Simulation summary

magnesium zinc tin oxide MgZnSn2O6 (space group R3), -0.75% biaxial strain in the (0001) plane / r2SCAN+D3(BJ) / computed band gap: 2.72 eV
wurtzite boron phosphide / CHGNet 0.3.0 (machine-learned potential) / elastic constant C44: 18.67 GPa / Poisson's ratio (Hill average): 0.415 / Vickers hardness (empirical estimate): 4.122 GPa / longitudinal speed of sound in a polycrystal: 7.960 km/s / transverse speed of sound in a polycrystal: 3.033 km/s / elastic Debye temperature: 451.3 K [experiment: BP (F-43m): Poisson's ratio = 0.19, nanoindentation hardness = 26 GPa (polycrystal, load 0.5 N, Berkovich nanoindentation); BP (sphalerite, F-43m): Debye temperature = 980 K (approximate)]
CoPdPt (space group P3m1), on the lattice of CoPdNi / PW91 / net moment: 0.82 μB per atom
niccolite (nickel arsenide), +1% biaxial strain in the (10-10) plane / PBE / lowest optical phonon at the zone centre (negative if imaginary): 119.4 cm⁻¹
CoCuSbP (space group P3m1), +2% biaxial strain in the (11-20) plane, other dimensions held / PBE / mean distance to the nearest neighbour: 2.394 Å / shortest distance from Co to its first shell of neighbours: 2.281 Å / longest distance from Co to its first shell of neighbours: 2.623 Å
double perovskite Cs2AgInF6 (space group Fm-3m), -1.5% uniaxial strain along [001] / HSE06@PBE / computed band gap: 3.98 eV
layered LiNiO2 (space group R-3m), +3.6% biaxial strain in the (0001) plane / PBEsol / strain normal to the (0001) plane: -2.513 %
Os3NiSb3As5 (space group Pm) / PBE / shortest distance from As to its first shell of neighbours: 2.438 Å / longest distance from As to its first shell of neighbours: 2.695 Å
calcium ruthenium nitride CaRuN2 (space group R3m) / PBE (remark: doubtful: it includes the strain energy of another functional's geometry) / energy of formation: 0.01 eV per atom
hafnium zirconium molybdenum nitride HfZrMo4N6 (space group R3), -0.8% biaxial strain in the (0001) plane / PET-OMat-S (machine-learned potential) / volume: 10.6 Å³ per atom
BiSbTe3, nanosheet / PBE / electron affinity: 4.29 eV
ordered Hf0.5Zr0.5O2 (space group I4_1/a) / PBEsol / volume: 11.0 Å³ per atom
MgZnO2 (space group P3m1), P3m1 order with 17% unlike pairs / PBEsol / energy of formation: -2.08 eV per atom
cadmium (space group Fm-3m) / PW91 / density of states within about 0.2 eV of the Fermi level: 0.374 states/eV per atom
Rb2CoP2O7 (space group Cc) / PBE+U / energy of formation: -2.50 eV per atom
ZrSnO4 (space group Cmmm), -1% biaxial strain in the (010) plane / MACE-MPA-0 (machine-learned potential) / volume: 12.8 Å³ per atom